Task: estimate the DFT (LDA) result for VBaSb2 (I4/mmm, tetragonal).
Answer: D(E) averaged from about 0.2 eV below to about 0.2 eV above EF 0.805 states/eV per atom and maximum local spin moment 0.887 μ_B

Q: What does DFT-PBEsol give for MnSe2 (Pa-3)?
A: The E_f is -0.36 eV/atom.

Task: estimate the HSE06@PBE result for Zn2Pb3Mg3S8 (C2/m, monoclinic).
Answer: calculated minimum vertical band gap 2.046 eV

Task: estimate the DFT-PBEsol result for double perovskite WMnBa2O6.
Answer: total magnetic moment per atom 0.50 Bohr magnetons per atom

Task: estimate the DFT-r2SCAN result for Si (Ia-3).
Answer: V/N 18.4 Å³ per atom
Experiment gives it a volume of 18.26 Å³/atom (diffraction).

Task: estimate the revPBE result for PbLi2O2 (C2/c, monoclinic).
Answer: calculated minimum vertical band gap 2.451 eV

Q: What does DFT-PBE give for VLi2Te2 (P-4m2, tetragonal)?
A: The density ρ is 3.978 g cm⁻³, the mean nearest-neighbour (NN) spacing is 2.765 Å, the a is 4.520 Å, the lattice parameter c is 6.538 Å and the ⟨dNN⟩ (Te site, 6-fold coordination) is 2.776 Å.

Task: estimate the SCAN result for Ru4Pt2NiAl7 (P4mm).
Answer: calculated VBM–CBM gap 0.00 eV